First-principles data

VNbS4 in I-4m2; PET-OMat-S (machine-learned potential); relative energy E_rel (reference: Cmmm structure) 101.2 meV/atom
hcp Co in P63/mmc; DFT-PBE; magnetic moment 1.60 μB/atom; vs experiment: saturation moment per atom = 1.72 μB (bulk)
ordered Sn0.5Ge0.25Si0.25O2 in Pmmm, -0.8% uniaxial strain along [100]; MACE-MPA-0 (machine-learned potential); E(ε) − E(0) 0.653 meV/atom; stress along the uniaxial loading direction (positive for tension) -2.427 GPa
YSb in Fm-3m, on the lattice of YAs; DFT (LDA); elastic constant C44 20.52 GPa
ordered In0.5AlGa0.5O3 in R3, +3% biaxial strain in the (0001) plane; DFT-PBE; atomic volume 10.4 Å³/atom
Cd3SSeTe in P3m1, +1.5% biaxial strain in the (0001) plane; PET-OMat-S (machine-learned potential); atomic volume 31.2 Å³/atom
Cd4Se3Te in Cm; HSE06@PBE; theoretical direct gap E_g,dir 1.046 eV
PbZn3S4 in R3m; DFT-PBE; effective mass of electrons 0.66 m0
ZrNbAu2 in Amm2; PET-OMat-S (machine-learned potential); frequency of the lowest Γ-point optical mode (negative values denote imaginary frequencies) 64.76 cm⁻¹
FeNiB2 in Imma, +1.5% biaxial strain in the (001) plane; DFT-PBEsol; magnetic moment 0.19 μB/atom
GaTe (gallium telluride), 2D sheet, +3% biaxial strain in its plane; DFT-r2SCAN; electron affinity 3.93 eV
Sr2CaRu3O9 in P4/mmm; AM05; theoretical E_gap 0.00 eV
Mn5CoO8 in C2/m; PBE+U; unit-cell parameter a 19.92 Å; b-axis length 6.339 Å; unit-cell edge length c 5.227 Å; lattice parameter β (conventional cell) 101.8 °
stannite Cu2ZnGeTe4; MS2 (remark: doubtful: it includes the strain energy of another functional's geometry); formation energy per atom -0.14 eV/atom
Cu3In3Sn2 in P4mm; DFT-PBE; atomic volume 20.9 Å³/atom
LiO4I in I41/a; DFT-r2SCAN; atomic volume 12.2 Å³/atom; vs experiment: LiO4I (P21/c): volume = 14.40 Å³/atom (diffraction)